{"compound": "Ta4MoSi3C8", "space_group": "P3m1", "method": "PET-OMat-S (machine-learned potential)", "cell volume per atom [Å3/atom]": 12.7}
{"compound": "Fe13Ge3", "space_group": "Pm-3m, No. 221", "system": "[110] axis strained uniaxially by -0.75%", "method": "CHGNet 0.3.0 (machine-learned potential)", "cell volume per atom [Å3/atom]": 11.8}
{"compound": "TaC (tantalum carbide)", "space_group": "P-62m, No. 189", "system": "(10-10) biaxial strain, ε = -3%", "method": "MACE-MPA-0 (machine-learned potential)", "cell volume per atom [Å3/atom]": 12.0, "experimental value": "unstrained TaC (Fm-3m): volume = 11.04 Å³/atom (diffraction)"}
{"compound": "A15 GeMo3", "method": "GGA-PBEsol", "cell volume per atom [Å3/atom]": 14.8}
{"compound": "C2CdInZr4", "space_group": "P-6m2, No. 187", "method": "r²SCAN", "cell volume per atom [Å3/atom]": 18.4}
{"compound": "hexaiodobenzene (C6I6)", "method": "HSE06+D3", "cell volume per atom [Å3/atom]": 27.0, "experimental value": "volume = 25.07 Å³/atom (100 K, diffraction)"}
{"compound": "Au8HfTiZn6", "space_group": "Cmmm, No. 65", "method": "GGA-PBEsol", "cell volume per atom [Å3/atom]": 15.9}
{"compound": "BaCa3Cu2Pd6", "space_group": "R3m, No. 160", "method": "MACE-MPA-0 (machine-learned potential)", "cell volume per atom [Å3/atom]": 19.6}
{"compound": "Be2Cl3I", "space_group": "Cm, No. 8", "method": "PBEsol+D3(BJ)", "cell volume per atom [Å3/atom]": 23.9}
{"compound": "Br2CsNa", "space_group": "P4/nmm, No. 129", "method": "GGA-PBEsol", "cell volume per atom [Å3/atom]": 37.5}
{"compound": "Be2Mg3Se2Te3", "space_group": "R3m, No. 160", "system": "(0001) biaxial strain, ε = -2%", "method": "PET-OMat-S (machine-learned potential)", "cell volume per atom [Å3/atom]": 26.1}
{"compound": "PbPo", "space_group": "F-43m", "method": "SCAN+rVV10", "cell volume per atom [Å3/atom]": 48.0, "experimental value": "PbPo (Fm-3m): volume = 35.77 Å³/atom (diffraction)"}
{"compound": "AlLaMgY", "space_group": "F-43m, No. 216", "method": "r²SCAN", "cell volume per atom [Å3/atom]": 27.1}
{"compound": "AlGaOSc6", "space_group": "I-4m2, No. 119", "method": "SevenNet-0 (machine-learned potential)", "cell volume per atom [Å3/atom]": 18.5}
{"compound": "AsC2Hf4Mg", "space_group": "P-6m2, No. 187", "system": "[0001] axis strained uniaxially by +1.6%", "method": "GGA-PBEsol", "cell volume per atom [Å3/atom]": 16.9}
{"compound": "FeMnPd6", "space_group": "P4/mmm, No. 123", "method": "PET-OMat-S (machine-learned potential)", "cell volume per atom [Å3/atom]": 14.9}
{"compound": "C5H5NSe3", "space_group": "P-1, No. 2", "method": "r2SCAN+D3(BJ)", "cell volume per atom [Å3/atom]": 13.4}
{"compound": "Ca2LuP3Pt7", "space_group": "I-4m2, No. 119", "method": "MACE-MPA-0 (machine-learned potential)", "cell volume per atom [Å3/atom]": 17.6}
{"compound": "BHf4O3", "space_group": "Pm-3m, No. 221", "method": "r²SCAN", "cell volume per atom [Å3/atom]": 12.0}
{"compound": "AlMo8NiW2", "space_group": "P-1, No. 2", "method": "GGA-PBEsol", "cell volume per atom [Å3/atom]": 15.0}
{"compound": "C16H10HgN4S4", "space_group": "C2", "method": "HSE06+D3", "cell volume per atom [Å3/atom]": 12.9, "experimental value": "volume = 12.51 Å³/atom (105 K, diffraction)"}
{"compound": "MgPbMn2Te4", "space_group": "R3m", "method": "HSE", "remark": "not the ground state", "cell volume per atom [Å3/atom]": 36.3}
{"compound": "InBi (indium bismuthide)", "space_group": "P4/nmm, No. 129", "system": "(110) biaxial strain, ε = +2.4%", "method": "PET-MAD-S 1.6 (machine-learned potential)", "remark": "doubtful: it relaxed to a cell whose proportions differ from the given one's by over 8%", "cell volume per atom [Å3/atom]": 32.6, "experimental value": "unstrained InBi (P4/nmm): volume = 29.88 Å³/atom (diffraction)"}
{"compound": "Ag2Co2Cu", "space_group": "I4mm, No. 107", "method": "EAM (force field)", "cell volume per atom [Å3/atom]": 13.9}
{"compound": "LuB12 (lutetium dodecaboride)", "space_group": "Fm-3m, No. 225", "method": "HSE", "cell volume per atom [Å3/atom]": 7.9}
{"compound": "Ca2Pt9Sr", "space_group": "R-3m, No. 166", "method": "GGA-PBEsol", "cell volume per atom [Å3/atom]": 18.2}
{"compound": "AlFe4Si3", "space_group": "P4/mmm, No. 123", "system": "(100) biaxial strain, ε = -2.4%", "method": "r²SCAN", "cell volume per atom [Å3/atom]": 10.0}
{"compound": "In5P2Sb3", "space_group": "Imm2, No. 44", "method": "PET-OMAD-S (machine-learned potential)", "cell volume per atom [Å3/atom]": 30.5}
{"compound": "TaCu6Al5", "space_group": "Cmmm", "system": "+2.4% biaxial strain in the (001) plane", "method": "HSE", "cell volume per atom [Å3/atom]": 13.8}
{"compound": "GeNi2Si", "space_group": "P4/nmm, No. 129", "method": "PET-OMat-S (machine-learned potential)", "cell volume per atom [Å3/atom]": 12.4}
{"compound": "Eu3SnTe5Zn", "space_group": "R3m, No. 160", "system": "at 1 GPa", "method": "GGA-PBEsol", "cell volume per atom [Å3/atom]": 29.8}
{"compound": "BiRhSe", "space_group": "P2_13, No. 198", "system": "(111) biaxial strain, ε = +2%", "method": "GGA-PBEsol", "cell volume per atom [Å3/atom]": 21.1}